Formula, Space group, System, Functional, Remark, Result, experiment
Ga2CrAlO6, R3, -, OFR2, -, largest spin moment on one atom 2.803 μB, -
Ni2GaO4, I41/amd, -, HSE06, -, largest spin moment on one atom 1.475 μB, -
Mg2HgZn5S8, P3m1, "neutral zinc vacancy defect (Vac_{Zn}) (site 3 of 5), supercell size: 64 atoms", mBEEF, -, largest spin moment on one atom 0.273 μB, -
Mg3VO4, Cmmm, -, LDA, -, largest spin moment on one atom 2.271 μB, -
KNaMg2P2, P4mm, "neutral phosphorus vacancy defect (Vac_{P}) (site 1 of 2), supercell size: 24 atoms", r2SCAN, -, largest spin moment on one atom 0.038 μB, -
KCeSiS4, P21, -, r2SCAN, -, largest spin moment on one atom 0.991 μB, -
ZrMoO4, I41/amd, -, HSE06, doubtful, largest spin moment on one atom 1.454 μB, -
BaMgLaRuO6, I-4, -, PBEsol, not the ground state, largest spin moment on one atom 1.599 μB, -
Bi2Ge3O9, P63/m, "W substituting for Bi, 1 in 4", PBEsol, doubtful: two programs disagree under PBEsol, largest spin moment on one atom 1.357 μB, -
magnesium chromite, Cmcm, -, r2SCAN+rVV10, not the ground state, largest spin moment on one atom 2.544 μB, "MgCr2O4 (phase not stated): ordered moment 2.63 μB (for Cr, 4.2 K)"
TaWIr3Co3, Amm2, -, vdW-DF-cx, -, largest spin moment on one atom 0.003 μB, -
TiMnO4, I-4m2, -, BLYP, -, largest spin moment on one atom 2.649 μB, -
KGdTe2, R-3m, -, TASK, -, largest spin moment on one atom 6.785 μB, -
SrCuF4, I4/mcm, -, r2SCAN+rVV10, -, largest spin moment on one atom 0.775 μB, -
(10-10) TiMn2O6 surface, P-31m, 4.1 Å thick film, PBEsol, not the ground state, largest spin moment on one atom 1.626 μB, -
BaSrUCoO6, F-43m, -, PBEsol+SOC, -, "largest spin moment on one atom 2.437 μB; largest orbital moment on one atom, in size 0.249 μB", -
AgCoCl3, Cmc21, "isolated sheet, 2 layers thick", HSE06+D3, not the ground state, largest spin moment on one atom 2.661 μB, -
U2SiGeO8, I-4, -, AK13, -, largest spin moment on one atom 2.044 μB, -
NdOI, P4/nmm, -, r2SCAN+D3(BJ), -, largest spin moment on one atom 2.676 μB, -
CrMnO4, Cmcm, -, LDA, not the ground state, largest spin moment on one atom 4.314 μB, -
Ag2CoAlS4, C2, -, HSE06, -, largest spin moment on one atom 2.400 μB, -
BaCuCrTeS2, P21/m, -, HSE06, -, largest spin moment on one atom 3.204 μB, -
UOSe, P4/nmm, -, MS0, -, largest spin moment on one atom 2.067 μB, "ordered moment 2.21 μB (for U, 4.2 K)"
MnSn2O2Cl2, -, isolated sheet, AM05, -, largest spin moment on one atom 4.535 μB, -